formula & space group & system & method & result & experiment \\
\hline
tetragonal Cd₃BeS₄ & I4̄2m & - & r2SCAN meta-GGA & static dielectric constant 9.1 & - \\
monoclinic Ba₈CuIn₂ & C2/m & - & r2SCAN+rVV10 & largest atomic moment 0.06 μB; magnetisation 0.00 T; size of the spin polarisation at Fermi level 0.00 % & - \\
monoclinic scandium disilicate (Sc₂Si₂O₇) & P2₁/c & - & r2SCAN meta-GGA & density 3.42 g/cm³; energy above competing phases -27 meV/atom; cohesive energy 6.83 eV/atom & Sc2Si2O7 (C2/m): density = 3.39 g/cm³ \\
triclinic Lu₄Zr₃O₁₂ & P1̄ & - & DD-r2SCANH with spin-orbit coupling & theoretical band gap 6.78 eV & - \\
orthorhombic zirconium(IV) nitride (Zr₃N₄) & Pnma & - & r2SCAN meta-GGA & electron effective mass 1.52 m_e & - \\
MgBe2Te3 & Cc & - & Boltzmann equation in r2SCAN & share of the lattice thermal conductivity that is tunnelling between modes at 300 K by the Boltzmann equation in r2SCAN 0.77 %; ratio of the best direction's lattice thermal conductivity to the worst's at 300 K by the Boltzmann equation in r2SCAN 1.08; lattice thermal conductivity in r2SCAN at 300 K in the worst direction 14.65 W/(m K); mean width of the phonons, as a share of their frequency, at 300 K by the Boltzmann equation in r2SCAN 0.57 %; mean lattice thermal conductivity at 300 K by the Boltzmann equation in r2SCAN 15.30 W/(m K) & - \\
trigonal InCrTeO₆ & P3̄1c & - & r2SCAN meta-GGA & volume 11.4 Å³/atom & - \\
orthorhombic Zn₅Se₄S & Imm2 & - & r2SCAN+rVV10 & theoretical band gap 1.96 eV & ZnS0.2Se0.8 (P63mc): band gap = 2.84 eV (nanostructure, UV-vis absorption edge) \\
MnVO4 & C2/c & - & r2SCANh & theoretical band gap 2.13 eV & - \\
Zr6AgIn & Pm-3 & - & r2SCAN meta-GGA & shear modulus 54 GPa; Young's modulus 137 GPa & - \\
rhombohedral Rb₃Ag₃P₂ & R3̄m & - & r2SCAN meta-GGA & formation energy -0.40 eV/atom & - \\
orthorhombic distrontium germanide & Pnma & - & r2SCAN meta-GGA & shear modulus 18 GPa; Young's modulus 45 GPa & - \\
cubic Na₂CdIn & F4̄3m & spin-orbit: if heavy & r2SCAN meta-GGA & phonon-limited resistivity at 300 K along the best direction in r2SCAN, with any correction for spin-orbit coupling 16.41 μΩ cm; ratio of the highest to the lowest resistivity by direction in r2SCAN, with any correction for spin-orbit coupling 1.00; phonon-limited resistivity at 77 K by Ziman's formula in r2SCAN, with any correction for spin-orbit coupling 3.59 μΩ cm; rise of the phonon-limited resistivity with temperature at 300 K in r2SCAN, with any correction for spin-orbit coupling 0.342 % per K; Drude lifetime of the electrons at 300 K in r2SCAN, with any correction for spin-orbit coupling 10.9 fs; plasma energy in r2SCAN, with any correction for spin-orbit coupling 5.22 eV & - \\
epsilon-Cu₃Sn & Pmmn & - & Ziman's formula (on r2SCAN's electron-phonon coupling, with PBEsol's spin-orbit correction) & rise of the phonon-limited resistivity with temperature at 300 K in r2SCAN, with any correction for spin-orbit coupling 0.350 % per K & - \\
tetragonal Al₂SiTe & I4̄2d & - & Boltzmann equation in r2SCAN & share of the lattice thermal conductivity that is tunnelling between modes at 300 K by the Boltzmann equation in r2SCAN 0.67 %; ratio of the best direction's lattice thermal conductivity to the worst's at 300 K by the Boltzmann equation in r2SCAN 1.09; lattice thermal conductivity in r2SCAN at 300 K in the worst direction 14.8 W/(m K); mean width of the phonons, as a share of their frequency, at 300 K by the Boltzmann equation in r2SCAN 0.67 %; mean lattice thermal conductivity at 300 K by the Boltzmann equation in r2SCAN 15.74 W/(m K) & - \\
orthorhombic Sr₃As₄ & Fdd2 & - & r2SCAN+rVV10 & formation energy -1.16 eV/atom & - \\
tetragonal Al₈Se & I4/mmm & - & r2SCAN meta-GGA & formation energy 0.14 eV/atom & - \\
trigonal GaSiO₃ & P3̄1m & - & the Bethe-Salpeter equation (on r2SCAN's bands) & binding energy of the lowest singlet exciton by the Bethe-Salpeter equation 0.430 eV; height of the lowest singlet exciton above the lowest triplet 656.1 meV; best-polarised oscillator strength of the first bright exciton 10.25 per nm³; total oscillator strength of the first bright exciton 3.42 per nm³; separation of the lowest singlet from the first that isn't dark 0.000 meV; height of the first bright exciton above the lowest singlet 0.000 meV & - \\
tetragonal La₅InTe₄ & I4/m & - & DFT (PBEsol) & volume 32.9 Å³/atom & - \\
orthorhombic TiNi₄Zn₃ & Pmma & - & r2SCAN meta-GGA & volume 11.9 Å³/atom & - \\
rhombohedral Zr₃N & R3̄c & - & r2SCAN meta-GGA & phonon-limited resistivity at 300 K along the best direction in r2SCAN, with any correction for spin-orbit coupling 48.21 μΩ cm & - \\
MgIn2SnSb4 & I-42m & - & HSEsol & theoretical band gap 0.75 eV & - \\
orthorhombic MgZn₂Se₃ & Cmc2₁ & - & DD-r2SCANH with spin-orbit coupling & excess of the least direct gap over the band gap by DD-r2SCANH 0.00 eV & - \\
rhombohedral YIn₂Se₄ & R3̄m & - & r2SCAN+rVV10 & density 5.16 g/cm³; energy above competing phases 112 meV/atom; cohesive energy 4.02 eV/atom; states at Fermi level 0.51 per eV per atom & - \\
orthorhombic CaRh & Cmcm & - & r2SCAN meta-GGA & formation energy -0.35 eV/atom & - \\
monoclinic Co₃(P₂O₇)₂ & P2₁/c & - & r2SCAN+U & bulk modulus 67 GPa & - \\
orthorhombic Ag₂ZnBr₂Cl₂ & Pmn2₁ & (100) facet & r2SCAN+rVV10 & surface energy 0.27 J/m2 & - \\
orthorhombic Sr₃Ni₇N₄ & Immm & - & PBEsol, from the Fermi surface & mean plasma frequency 2.16 eV & - \\
orthorhombic UWO₅ & P222₁ & - & HSE06 hybrid DFT & theoretical least direct gap 0.48 eV & - \\
tetragonal In₁₁S₁₆ & P4̄m2 & - & r2SCAN meta-GGA & density 4.54 g/cm³; energy above competing phases 18 meV/atom; cohesive energy 3.46 eV/atom; states at Fermi level 0.14 per eV per atom & - \\
trigonal TiNb₃Al₂C₂ & P3m1 & - & phonons alone in PBEsol, at 300 K & mean free path of electrons at 300 K 7.7 nm & - \\
KZnAs & P-6m2 & - & r2SCAN+rVV10 & shear modulus 26 GPa; Young's modulus 64 GPa & - \\